DFT results

Crystal  Symmetry  System  Theory  Volume per atom [Å³/atom]  experimental value
4H-Ag  -  relaxed from P63/mmc  SCC-DFTB (tight binding)  19.3  volume = 18.04 Å³/atom (diffraction)
Cd2SSe  P3m1, No. 156  P3m1-ordered, unlike-pair fraction 17%  Stillinger-Weber (force field)  26.2  -